DFT results

compound, symmetry, case, method, remark, result, expt.
Ta₃Te₄, #12, -, r2SCAN+SOC, -, average DOS within approximately ±0.2 eV of the Fermi level 0.491 states/eV per atom, -
Co₂IrSi₆, #164, -, PBE, -, average DOS within approximately ±0.2 eV of the Fermi level 0.322 states/eV per atom, -
CaBSiN, P4/nmm, -, optB88-vdW, -, average DOS within approximately ±0.2 eV of the Fermi level 0.175 states/eV per atom, -
ordered Co₂Ge₀.₅Si₀.₅, #187, -, r2SCAN+rVV10, -, average DOS within approximately ±0.2 eV of the Fermi level 0.847 states/eV per atom, -
B2 rhodium aluminide, -, under an applied pressure of 5 GPa, r2SCAN, -, average DOS within approximately ±0.2 eV of the Fermi level 0.229 states/eV per atom; mean Fermi velocity ⟨vF⟩ 6.324 10⁵ m/s; melting point 2934 K, RhAl (Pm-3m) at ambient pressure: melting point = 2333 K (phase-diagram study by thermal analysis)
Al₄TeSeP₂, #42, -, LDA, -, average DOS within approximately ±0.2 eV of the Fermi level 0.300 states/eV per atom, -
InCdCuO₃, #156, -, PBEsol, -, average DOS within approximately ±0.2 eV of the Fermi level 0.299 states/eV per atom, -
ordered Zr₀.₅Ti₀.₅Si₂, #22, +1.6% (010) biaxial strain, optB86b-vdW, -, "average DOS within approximately ±0.2 eV of the Fermi level 0.368 states/eV per atom; E(ε) − E(0) 8.973 meV atom⁻¹; average in-plane normal stress (+ tensile, − compressive) 5.764 GPa", -
Ge₂InSbTe₅, #156, uniaxial strain ∥ [112̄0]: -0.5%, rev-vdW-DF2, -, average DOS within approximately ±0.2 eV of the Fermi level 0.337 states/eV per atom; E(ε) − E(0) 0.091 meV atom⁻¹; uniaxial tensile stress (negative in compression) -0.207 GPa, -
TiMoN2, R-3m, -, LAK, -, average DOS within approximately ±0.2 eV of the Fermi level 0.479 states/eV per atom; mean Fermi velocity ⟨vF⟩ 5.621 10⁵ m/s, -
MnVP2, P-3m1, -, PBE, -, average DOS within approximately ±0.2 eV of the Fermi level 0.709 states/eV per atom; mean Fermi velocity ⟨vF⟩ 2.583 10⁵ m/s; DOS spin polarization near EF 6.72 %; maximum local spin moment 1.469 μB, -
In₃Ni, #123, -, PBEsol, doubtful, average DOS within approximately ±0.2 eV of the Fermi level 0.499 states/eV per atom, -
ordered NbS₀.₅Se₁.₅, #156, -, GFN1-xTB (tight binding), -, average DOS within approximately ±0.2 eV of the Fermi level 1.510 states/eV per atom, -
SrPd2Ge2, I4/mmm, at 8 GPa, WC, -, average DOS within approximately ±0.2 eV of the Fermi level 0.569 states/eV per atom, -
ReZrS₄, #187, -, r2SCAN+SOC, -, average DOS within approximately ±0.2 eV of the Fermi level 0.541 states/eV per atom, -
AuCuO₂, #166, -, r2SCAN, -, average DOS within approximately ±0.2 eV of the Fermi level 0.300 states/eV per atom; mean Fermi velocity ⟨vF⟩ 3.792 10⁵ m/s; DOS spin polarization near EF -2.71 %; maximum local spin moment 0.839 μB, -